DFT results

According to r2SCAN, trigonal ScZr2N3 (No. 164) has a calculated band gap of 0.00 eV.

Experimentally, ZrF4 (P42/m) has a volume of 12.04 Å³/atom (293 K, diffraction). According to r2SCAN, monoclinic ZrF4 (zirconium tetrafluoride) (No. 14) has a cell volume per atom of 12.0 A^3/atom.

According to r2SCAN, against HSE06's band edges, a Ga substitutional on Ti (GaTi) in perovskite calcium titanate (No. 62) has a donor ionization energy ΔED from the conduction band edge of 3.26 eV, a defect acceptor level above the valence band edge of 0.67 eV and an ionisation energy of the defect's deepest level with respect to the closer band edge of 0.67 eV.

At the DD-r2SCANH with spin-orbit coupling level, hexagonal BaAgP (No. 194) shows a calculated band gap of 0.81 eV.

At the r2SCAN level, monoclinic NiIrO4(120) surface (No. 13) (remark: perhaps lowered by a distortion) shows a surface energy of 1.18 J/m2.

At the r2SCAN+rVV10 level, monoclinic scandium oxyfluoride shows an elongation of the Wulff shape of 1.001, a particle flatness (Wulff model) of 1.27, a Wulff area ratio A_{hkl}/A_total for the dominant form of 44 %, a mean surface energy of the equilibrium morphology of 1.10 J/m2, a formation energy ΔEf for a 5 nm crystallite of -4.025 eV atom⁻¹ and a degree of sphericity of the equilibrium crystal habit of 0.89.

According to r2SCAN+rVV10, the (10-10) surface of Ta2N (P-31m) has an E_vac − EF of 3.54 eV.

According to the study of a defect (r2SCAN, against HSE06's band edges, with one trapped carrier's self-interaction removed), a Be substitutional on Al (BeAl) in monoclinic ordered Ga0.125Al0.875N (No. 8) has an E_f(defect) at EF = (EV + EC)/2 for the most favorable chemical potentials of 1.04 eV.

At the r2SCAN+rVV10 level, orthorhombic CaTe3(010) surface (No. 63) shows a surface energy of 0.18 J/m2.

At the r2SCAN+rVV10 level, monoclinic Hg2BeTe3 (No. 9) shows a heat of formation of -0.24 eV atom⁻¹.

Measurements on Al3BC3 (phase not stated) find a density of 2.58 g/cm³ (ceramic). At the r2SCAN+rVV10 level, hexagonal Al3BC3 (No. 194) shows a ρ_calc of 2.68 g/cm³, an E_hull (compound itself excluded from the hull) of 6 meV per atom and a crystal binding energy relative to isolated atoms of 6.02 eV atom⁻¹.

At the r2SCAN+rVV10 level, orthorhombic La3AlGe3 (No. 44) shows a cell volume per atom of 25.4 A^3/atom.

According to r2SCAN, cubic Cu3Ir4O12(411) surface (No. 204) has a surface energy of 1.44 J/m2.

According to r2SCAN, tetragonal HfPt4Zn3 (No. 139) has a net magnetic moment μ of 0.00 μB per atom.

At the r2SCAN level, trigonal Hf2TaC3(10-12) surface (No. 164) shows a surface energy of 1.75 J/m2.

At the r2SCAN, against HSE06's band edges level, Zn in an interstitial position (Zn_i) in rhombohedral Ca3MoO6 (No. 148) shows a donor ionization energy ΔED from the conduction band edge of 0.65 eV and an ionisation energy of the defect's deepest level with respect to the closer band edge of 0.96 eV.

According to DD-r2SCANH, triclinic Sm11Y5O24 (No. 1) (remark: 4f levels left out) has a calculated band gap of 6.43 eV.

As measured, Mg2GeO4 (spinel, Fd-3m) has an optical gap of 5.1 eV (film, spectroscopic ellipsometry). At the G0W0 with spin-orbit coupling level, Mg2GeO4 (Fd-3m) shows a calculated band gap of 6.62 eV.

At the G0W0@r2SCAN level, tetragonal MgZnSi2As4 (No. 82) (start: r²SCAN) shows a G0W0-corrected r2SCAN minimum direct band gap of 2.04 eV and an Eg,dir − Eg (G0W0 on r2SCAN) of 0.00 eV.

According to r2SCAN, Li3NiGa (R3m) has a calculated band gap of 0.00 eV.

At the r2SCAN level, tetragonal Ti3W (No. 123) shows a bulk modulus B of 134 GPa.

According to r2SCAN, the (211) surface of Rh2Si (I4/mcm) has an E_vac − EF of 5.02 eV.

In the lab, RbYS2 (R-3m) shows a band gap of 4.04 eV (doped, band edge in photoluminescence excitation). At the HSE06 level, rhombohedral RbYS2 (No. 166) shows a calculated band gap of 3.26 eV.

At the r2SCAN level, tetragonal Zr2Co2Ga (No. 127) shows a ρ_calc of 7.56 g/cm³, an E_hull (compound itself excluded from the hull) of 78 meV per atom, a crystal binding energy relative to isolated atoms of 5.10 eV atom⁻¹ and a density of states at the Fermi level of 0.73 per eV per atom.